At the r2SCAN meta-GGA level, Ta₂W₃Ge [No. 65] shows a density of states N(E) averaged over approximately EF ± 0.2 eV of 0.466 states/eV per atom. According to SevenNet-0 (machine-learned potential), BaTiRuO₆ [No. 162] has a volume of 15 Å³/atom. At the HSE06+D3 level, urea (CH₄N₂O) shows a volume of 9 Å³/atom. Experimentally, it has a volume of 9.11 Å³/atom (293 K, diffraction). At the DFT (PBEsol) level, InPbIO6 [P312] shows a bulk modulus B of 92 GPa. According to DFT (PBEsol), MnPd₄ [No. 2] (ε_[010] = +1%, uniaxial) has a volume of 14 Å³/atom. At the HSE06 hybrid DFT level, In₃Ga₅P₅As₃ [No. 25] (remark: doubtful: it includes the strain energy of another functional's geometry) shows a ΔHf of -0.4 eV/atom. According to r2SCAN meta-GGA, KFeTa₂O₆ [No. 225] (remark: not the ground state) has a vL (polycrystal) of 7.017 km/s, a shear sound speed (polycrystalline) of 3.701 km/s and a θD^el of 530.5 K. At the HSE06 hybrid DFT level, Sr2MgO2I2 [C2/m] (+1% biaxial strain in the (001) plane) shows a volume of 25 Å³/atom.